DFT results

tetragonal MgCd4Se5 (I-4, #82) by PET-OMAD-S+D3(BJ) (machine-learned potential) -> volume 26.8 Å³/atom
trigonal GeSiC (P3m1, #156), under 3 GPa by DFT-LDA -> volume 13.2 Å³/atom
Ba4Sn2SeS7 (P1) by optB88-vdW -> volume 31.1 Å³/atom
In3BP4 (P-4m2) by r²SCAN -> volume 21.7 Å³/atom
orthorhombic CuZr3N (Pmmm, #47) by HSE -> volume 17.3 Å³/atom
trigonal InAl2As2Sb (P3m1, #156) by PBEsol+D3 -> volume 26.5 Å³/atom
3R-WS2 (R3m) by HSE06+D3 -> volume 18.0 Å³/atom [observed: volume 17.74 Å³/atom (diffraction)]
rhombohedral MgCd2Zn2O5 (R3m, #160), -2% (10-10) biaxial strain by GGA-PBEsol -> volume 13.2 Å³/atom
SrNi2In3 (P6/mmm) by r²SCAN -> volume 21.0 Å³/atom
monoclinic K3EuBi2S6 (C2/m, #12) by MACE-MPA-0 (machine-learned potential) -> volume 27.9 Å³/atom
PdRuF6 (R-3), -0.5% biaxial strain in the (0001) plane by GGA-PBEsol -> volume 12.7 Å³/atom
rhombohedral MgHg3S3Se (R3m, #160) by r²SCAN -> volume 26.0 Å³/atom
cubic Zr3TiAg4In4 (P-43m, #215) by PET-MAD-S 1.6 (machine-learned potential) -> volume 22.4 Å³/atom
trigonal CaVZnF6 (P312, #149), +1.2% (0001) biaxial strain by MACE-MPA-0 (machine-learned potential) -> volume 14.0 Å³/atom
orthorhombic NbTaMo4 (Cmm2, #35) by GGA-PBEsol -> volume 16.0 Å³/atom
CaBiO2I (I4mm) by SOGGA11 -> volume 21.5 Å³/atom
tetragonal ZrTaSi (P4/nmm, #129) by HSE -> volume 18.1 Å³/atom
hexagonal Nb4Se3S (P-6m2, #187), under 10 GPa by PET-OMat-S (machine-learned potential) -> volume 16.5 Å³/atom
tetragonal TaF4 (tantalum tetrafluoride) (I4/mmm, #139) by vdW-DF3-opt1 -> volume 12.8 Å³/atom
rhombohedral Cd4SSe3 (R3m, #160) by Stillinger-Weber (force field) -> volume 26.9 Å³/atom
rhombohedral WTiC2 (R-3m, #166) by HISS+SOC -> volume 9.9 Å³/atom
AlB2-type scandium diboride by HSE -> volume 10.0 Å³/atom [observed: volume 10.08 Å³/atom (diffraction)]
tetragonal ScZrTe (P4/nmm, #129) by GGA-PBEsol -> volume 22.0 Å³/atom
monoclinic Mg3Te2S (Cc, #9), -1.5% (001) biaxial strain by PET-MAD-S 1.6 (machine-learned potential) -> volume 29.0 Å³/atom